Calculated properties

PBEsol predicts that alpha-aluminium (pressurized to 2.5 GPa) has a length of lattice vector a of 3.976 Å, a mass per unit volume of 2.852 g/cm^3, an average nearest-neighbour interatomic distance of 2.811 Å, a shortest Al–neighbor distance in the first coordination shell of 2.811 Å, a maximum first-shell Al–neighbour separation r_max of 2.811 Å and a (V − V0)/V0 of -2.781 %. In experiments on Al (Fm-3m) at ambient pressure, the density is 2.7 g/cm³ (cast). In experiments on Al (fcc, Fm-3m) at ambient pressure, a = 4.049 Å.
HSE06 predicts that cubic BAs (space group F-43m) (+1.2% biaxial strain in the (111) plane) has a computed band gap of 1.8 eV. Experimentally, unstrained BAs (cubic (zinc blende), F-43m) has a band gap of 1.82 eV (single crystal, 300 K, UV-visible absorption).